Compound & Space group & Case & Functional & Remark & Result & measured \\
\hline
beta-PdCu & - & +2% uniaxial strain parallel to [110] & MACE-MPA-0 (machine-learned potential) & - & lowest zone-center optical phonon frequency (negative if imaginary) 188.8 cm^-1 & - \\
ZrC2 & P6/mmm & on the lattice of ZrB2 & LDA & - & calculated electronic band gap 0.00 eV & - \\
S1 Te1 Zn2 & P-4m2, tetragonal & (001)-plane biaxial strain: +3.6% & TASK & - & calculated E_g (direct) 2.356 eV & - \\
K1 Li1 Te1 & P4/nmm, tetragonal & - & r2SCAN & - & V/N 30.1 Å³/atom & volume 30.12 Å³/atom (diffraction) \\
B4 ZnO & - & (0001)-plane biaxial strain: +2.4% & PBE+D3(BJ) & - & V/N 12.2 Å³/atom & unstrained ZnO (P63mc): volume 11.90 Å³/atom (293 K, diffraction) \\
beta1-Cu3Al & - & under an applied pressure of 20 GPa & PBEsol & - & calculated electronic band gap 0.00 eV & - \\
Mo1 Ti1 & Pm-3m, cubic & - & PET-OMAD-S (machine-learned potential) & - & V/N 15.3 Å³/atom & - \\
rocksalt TiN & Fm-3m, cubic & -2% uniaxial strain parallel to [111] & r2SCAN & - & electronic DOS in a window of about ±0.2 eV centered on the Fermi energy 0.405 states/eV per atom; ⟨v_F⟩ 7.281 10⁵ m/s; polarization-averaged intraband plasma energy 7.926 eV; ħω_p,ab 7.848 eV; bare c-axis plasma frequency ω_p,c 8.081 eV; (ρλ)_avg over directions 5.979 10⁻¹⁶ Ω m² & unstrained TiN (Fm-3m): plasma energy 7 eV \\
Al1 C2 Nb1 & R-3m, rhombohedral & - & r2SCAN & - & V/N 10.5 Å³/atom & - \\
Al1 In1 P2 & P-4m2, tetragonal & (100)-plane biaxial strain: +0.8% & B3PW91 & - & calculated E_g (direct) 2.827 eV & In0.5Al0.5P (zincblende random alloy, F-43m): smallest direct gap 2.6 eV (film, low-temperature optical absorption) \\
Sb2 Ti1 & I4/mcm, tetragonal & (001)-plane biaxial strain: +0.5% & PBEsol & doubtful & electronic DOS in a window of about ±0.2 eV centered on the Fermi energy 0.278 states/eV per atom & - \\
Al2 In1 N3 & P3m1, trigonal & - & HSE06@PBE & - & calculated E_g (direct) 2.306 eV & - \\
C3 Hf2 Zr1 & I4/mmm, tetragonal & - & rSCAN & - & electronic DOS in a window of about ±0.2 eV centered on the Fermi energy 0.114 states/eV per atom & - \\
cubic Laves phase CaPt2 & - & - & r2SCAN & - & electron-phonon coupling constant λ 0.538; electron mean free path at 300 K 4.912 nm & - \\
tetragonal LaC2 & I4/mmm, tetragonal & under an applied pressure of 4 GPa & PBEsol & without LO-TO splitting & highest optical phonon frequency at Γ 1665 cm^-1 & - \\
Ag & Fm-3m, cubic & +4.5% shear deformation between [001] and [110] & PBEsol & doubtful & elastic strain energy 3.457 meV atom⁻¹ & - \\